Crystal	Space group	Case	Method	Remark	E_form [eV per atom]	observed
IrPdNi2Si4	Pm	-	GGA-PBE	doubtful: it includes the strain energy of another functional's geometry	-0.53	-
orthorhombic IGZO	#74	starting from Imma polymorph 1	MACE-MPA-0 (machine-learned potential)	-	-1.77	-
orthorhombic Ge2O3	#63	-	rev-vdW-DF2	-	-1.48	-
trigonal indium gallium nitride In3GaN4	#156	-	LDA	doubtful: it includes the strain energy of another functional's geometry	-0.46	-
trigonal HfSiCSn	#156	-	LDA	doubtful: it includes the strain energy of another functional's geometry	0.61	-
tetragonal strontium aluminum niobium oxide SrAl2NbO6	#121	-	SevenNet-l3i5 (machine-learned potential)	-	-2.64	-
ε-SnAg3	-	-	LDA	doubtful: it includes the strain energy of another functional's geometry	-0.04	formation enthalpy = -18.8 kJ/mol (extrapolated from measurements at 327 to 427 K, at 298 K, by electromotive force measurements)
cubic strontium calcium titanium oxide SrCaTi2O6	#225	-	GGA-PBEsol	-	-3.24	-
hexagonal titanium nitride	#187	-	PET-OMat-S (machine-learned potential)	-	-1.47	TiN (cubic, Fm-3m): formation enthalpy = -338.1 kJ/mol (298 K)
monoclinic platinum iron vanadium oxide Pt2FeVO6	#15	-	PBE+U	-	-1.37	-
WPI	P-6m2	-	GGA-PBE	doubtful: it includes the strain energy of another functional's geometry	0.35	-
tetragonal LiAsZr2O6	#123	-	MACE-MPA-0 (machine-learned potential)	-	-2.17	-
trigonal Al2GaB3Sb6	#156	-	r²SCAN	-	0.23	-
Ag2HgSiTe4	I-42m	-	GGA-PBE	doubtful: it includes the strain energy of another functional's geometry	-0.12	-
monoclinic Zr2HfGeO8	#8	-	GGA-PBE	-	-2.91	-
TlGa3AlSb5	R3m	-	GGA-PBEsol	-	-0.04	-
hexagonal Be2Li2AsSb	#187	-	SCAN	-	-0.35	-
rhombohedral CdNa2Se2O6	#166	-	PW91	doubtful: it includes the strain energy of another functional's geometry	-1.16	-
tetragonal strontium zirconium tin oxide Sr2ZrSnO6	#123	-	SCAN	doubtful: it includes the strain energy of another functional's geometry	-3.08	-
tetragonal intermetallic Ti5Cr2Rh	#140	-	GGA-PBE	-	-0.04	-
rhombohedral hafnium niobium carbide Hf7NbC4	#160	-	r²SCAN	doubtful: it includes the strain energy of another functional's geometry	-0.79	-
CoNiCuAl3	Cmcm	-	GGA-PBEsol	-	-0.33	-
CrIr3Si4	R3	-	GGA-PBEsol	-	-0.52	-
monoclinic tin platinum sulfide SnPtS4	#10	-	LDA	doubtful: it includes the strain energy of another functional's geometry	-0.57	-